{"formula": "Sr3Bi2O4Te2", "sg": "R-3m", "xc": "r2SCAN+D3(BJ)", "average electron effective mass [mₑ]": 0.50}
{"formula": "TeO₃ (tellurium trioxide)", "sg": "P4̄2₁c, #114", "xc": "HSE06+D3(BJ)", "computed electronic band gap [eV]": 1.8, "experiment": "TeO3 (R-3c): band gap 3.1 eV (reanalysis of a published diffuse reflectance spectrum)"}
{"formula": "Ag₂GeTe₃", "sg": "Cmc2₁, #36", "case": "-4.5% biaxial strain parallel to (100), zero out-of-plane strain", "xc": "HSE06", "nearest-neighbor distance averaged over all atoms [Å]": 2.589, "shortest Te nearest-neighbour distance [Å]": 2.522, "longest center-to-vertex distance in the Te coordination polyhedron [Å]": 2.748}
{"formula": "C₂H₈ClNOGe", "sg": "P1̄, #2", "case": "under 4.5 GPa pressure", "xc": "rVV10", "mean atomic volume [Å3/atom]": 9}
{"formula": "KInSe", "sg": "Cmcm", "xc": "PBEsol", "bulk modulus B [GPa]": 26}
{"formula": "Sr4TaSbN2O6", "sg": "Amm2", "xc": "PBEsol", "onset of the high-absorption region (α ≥ 10/μm) [eV]": 4.098, "spectral reflectance at 589 nm [%]": 16.27, "n(589 nm)": 2.352, "optical constant k at λ = 589 nm": 0.000, "n(193 nm)": 2.001, "optical constant k at λ = 193 nm": 1.009}
{"formula": "UBiTe", "sg": "P4/nmm", "case": "+3% biaxial strain in the (001) plane", "xc": "r²SCAN", "DOS within ~0.2 eV of EF [states/eV per atom]": 0.924, "spin polarization near EF [%]": 78.76, "largest local spin magnetic moment μ_spin [μB]": 2.720, "elastic strain energy [meV atom⁻¹]": 23.32, "mean biaxial stress (tension positive) [GPa]": 3.726}
{"formula": "BiLiO₂", "sg": "P6₃/mmc, #194", "xc": "HSE06", "computed min. direct gap [eV]": 3.408, "median optical excitation energy [eV]": 6.903}
{"formula": "post-perovskite magnesium metagermanate", "sg": "Cmcm, #63", "xc": "optB86b-vdW", "onset of the high-absorption region (α ≥ 10/μm) [eV]": 4.594, "spectral reflectance at 589 nm [%]": 11.63, "n(589 nm)": 2.035, "optical constant k at λ = 589 nm": 0.000, "n(193 nm)": 2.286, "optical constant k at λ = 193 nm": 0.322, "experiment": "MgGeO3 (phase not stated): refractive index 1.755 (at 589 nm, middle principal value)"}
{"formula": "In₃BAs₂Sb₂", "sg": "P3m1, #156", "xc": "r²SCAN", "DOS within ~0.2 eV of EF [states/eV per atom]": 0.129}
{"formula": "Ga₄AlNP₄", "sg": "R3m, #160", "case": "(0001) biaxial strain, ε = -4.5%", "xc": "HSE06", "computed electronic band gap [eV]": 0.6}
{"formula": "SiSb₃", "sg": "R3̄m, #166", "xc": "PBEsol", "DOS within ~0.2 eV of EF [states/eV per atom]": 0.405}
{"formula": "MoNb", "sg": "Pm3̄m, #221", "xc": "HSE06", "bulk modulus B [GPa]": 235}
{"formula": "IrTiGe", "sg": "Pnma, #62", "xc": "LDA+SOC", "remark": "doubtful: it includes the strain energy of another functional's geometry", "ΔHf [eV/atom]": -0.7}
{"formula": "Pt₃Si", "sg": "Pm3̄m, #221", "xc": "PBEsol", "C44 [GPa]": 78.51, "Poisson's ratio (Voigt–Reuss–Hill average)": 0.377, "longitudinal sound velocity vl (polycrystalline) [km s⁻¹]": 4.486, "speed of sound (shear waves, polycrystal) [km s⁻¹]": 1.991, "elastic Debye temperature θD [K]": 274.8}
{"formula": "nickel orthosilicate spinel", "case": "uniaxial strain ε = -0.5% along [111]", "xc": "PET-OMat-S (machine-learned potential)", "elastic strain energy [meV atom⁻¹]": 0.202, "uniaxial stress (+ tensile, − compressive) [GPa]": -1.345}